Cu3Au-type ScPt3
functional: rev-vdW-DF2
net magnetic moment μ: 0.00 μB per atom

NaCrSi2O6 in C2/c
functional: vdW-DF3-opt2
remark: in its own antiferromagnetic order
net magnetic moment μ: 0.00 μB per atom

Eu3S4 (europium sulfide) in I-43d
functional: HSE06
net magnetic moment μ: 2.71 μB per atom

CeMoO4Cl in Pc
functional: optB88-vdW
net magnetic moment μ: 0.14 μB per atom

wolframite-type NiWO4
functional: BEEF-vdW
remark: in its own antiferromagnetic order
net magnetic moment μ: 0.00 μB per atom

EuGa2Se4 (europium gallium selenide) in Fddd
functional: revPBE+D3
net magnetic moment μ: 0.00 μB per atom

hexagonal Mn5Si3 in P63/mcm
functional: r2SCAN0
remark: in its own antiferromagnetic order
net magnetic moment μ: 0.00 μB per atom

Nb3Ir in Pm-3n
functional: optB86b-vdW
net magnetic moment μ: 0.00 μB per atom

B19 TiPt in Pmma
functional: revPBE+D3
net magnetic moment μ: 0.00 μB per atom

Mn2SiO4 in Pnma
functional: r2SCAN+D4
remark: in its own antiferromagnetic order
net magnetic moment μ: 0.00 μB per atom

Cs2CuCl4 (cesium copper chloride) in Pnma
functional: r²SCAN
remark: in its own antiferromagnetic order
net magnetic moment μ: 0.00 μB per atom
expt.: Cs2CuCl4 (tetragonal layered, I4/mmm): saturation moment per atom 0.1557 μB (in the basal plane, 2 K, SQUID magnetization)

tetragonal Nb5Ge3
functional: PBE+D3
net magnetic moment μ: 0.00 μB per atom

CeB4 in P4/mbm
functional: revPBE+D3
net magnetic moment μ: 0.00 μB per atom

C15 HfV2 in Fd-3m
functional: MS2
remark: in its own antiferromagnetic order
net magnetic moment μ: 0.00 μB per atom

LiCa3OsO6 (lithium calcium osmium oxide) in R-3c
functional: rev-vdW-DF2
remark: in its own antiferromagnetic order
net magnetic moment μ: 0.00 μB per atom

EuZn2P2 (europium zinc phosphide) in P-3m1
functional: PBE+D3
net magnetic moment μ: 1.40 μB per atom
expt.: saturation moment per atom 1.4 μB (trigonal anti-La2O3 (CaAl2Si2) type, single crystal, in a saturating field, magnetisation versus field)

C15 TaV2
functional: revPBE
net magnetic moment μ: 0.00 μB per atom

tetragonal FeTe in P4/nmm
functional: vdW-DF2
remark: in its own antiferromagnetic order
net magnetic moment μ: 0.00 μB per atom

C15 LaPt2 in Fd-3m
functional: revTPSS
net magnetic moment μ: 0.00 μB per atom

VMoO5 in P4/n
functional: BEEF-vdW
remark: in its own antiferromagnetic order
net magnetic moment μ: 0.00 μB per atom

GdAlO3 perovskite
functional: rev-vdW-DF2
remark: in its own antiferromagnetic order
net magnetic moment μ: 0.00 μB per atom

TiBr2 (titanium bromide) in P-3m1
functional: r2SCAN+D3
remark: in its own antiferromagnetic order
net magnetic moment μ: 0.00 μB per atom

B2 HoRh
functional: LAK
remark: 4f moments left out
net magnetic moment μ: 0.00 μB per atom

L12 ScRh3
functional: optB86b-vdW
net magnetic moment μ: 0.00 μB per atom

LiTi2O4 spinel
functional: optB86b-vdW
net magnetic moment μ: 0.00 μB per atom

body-centered cubic V
functional: optB88-vdW
net magnetic moment μ: 0.00 μB per atom

Pb2MnO4 in P-421c
functional: SCAN
remark: in its own antiferromagnetic order
net magnetic moment μ: 0.00 μB per atom

Rb2CuCl4 (rubidium copper chloride) in Cmce
functional: revPBE
net magnetic moment μ: 0.14 μB per atom

K3Cr2P3S12 in P21/c
functional: HSE06+D3
remark: it relaxed far from the starting structure; in its own antiferromagnetic order
net magnetic moment μ: 0.00 μB per atom

CdI2-type TiCl2
functional: MS2
remark: in its own antiferromagnetic order
net magnetic moment μ: 0.00 μB per atom

LiEuPSe4 in Ama2
functional: r2SCAN0
remark: in its own antiferromagnetic order
net magnetic moment μ: 0.00 μB per atom

TaNi3 intermetallic in P21/m
functional: vdW-DF2
net magnetic moment μ: 0.00 μB per atom